Simulation summary

* Au4FBr3 (No. 35), zinc on the gold site (ZnAu) (next to 2 Br), 1 in 16: mBEEF calculated widest gap near the Fermi level 0.916 eV, calculated gap between filled and empty levels 0.000 eV
* Pb5STe4 (No. 12), neutral lead vacancy (VPb) (site 2 of 3), 30-atom cell: MGGAC calculated widest gap near the Fermi level 1.487 eV, calculated gap between filled and empty levels 0.000 eV
* Cs3Li2Br5 (Imm2): HSE06 calculated widest gap near the Fermi level 5.503 eV, calculated gap between filled and empty levels 5.503 eV
* MoCuO4-III (No. 2): Hartree-Fock (remark: not the ground state) calculated widest gap near the Fermi level 12.07 eV, calculated gap between filled and empty levels 12.07 eV
* HgCdMg2Te4 (No. 38), bismuth on the tellurium site (BiTe) (next to 1 Cd, 1 Hg and 2 Mg), 1 in 16: HSE06 (remark: doubtful: a missing or small moment may come from starting with too little spin, or none) calculated widest gap near the Fermi level 1.104 eV, calculated gap between filled and empty levels 0.000 eV, net spin moment of the cell 0.000 μB, largest spin moment on one atom 0.000 μB
* Al2Ga4P3As3 (No. 6), neutral aluminum antisite on the gallium site (AlGa) (next to 2 As and 2 P), 24-atom cell: PBE0@PBE calculated widest gap near the Fermi level 2.560 eV, calculated gap between filled and empty levels 2.560 eV
* Sn2La2O7 (No. 227), niobium on the tin site (NbSn), 1 in 8: PBEsol calculated widest gap near the Fermi level 2.799 eV, calculated gap between filled and empty levels 0.000 eV; vs experimental value: undoped Sn2La2O7 (pyrochlore, Fd-3m): band gap 4.5 eV
* Cs2CO3 (P21/c), N substituting for O (site 1 of 3), 1 in 12: DD-r²SCANH (remark: doubtful) calculated widest gap near the Fermi level 6.101 eV
* NaKGeO3 (No. 33), neutral germanium vacancy (VGe), 48-atom cell: vdW-DF calculated widest gap near the Fermi level 1.889 eV, calculated gap between filled and empty levels 0.813 eV
* Rb2NbSeCl5 (I4mm): M08-SO calculated widest gap near the Fermi level 5.187 eV, calculated gap between filled and empty levels 5.187 eV
* ZnCd5S4Te2 (No. 156): GW (G₀W₀@r²SCAN) calculated widest gap near the Fermi level 0.585 eV, calculated gap between filled and empty levels 0.585 eV
* M-TaYO4, iridium on the yttrium site (IrY), 1 in 4: r2SCAN calculated widest gap near the Fermi level 1.980 eV, calculated gap between filled and empty levels 1.980 eV; vs experimental value: undoped TaYO4 (C2/c): band gap 5.0 eV (transmittance)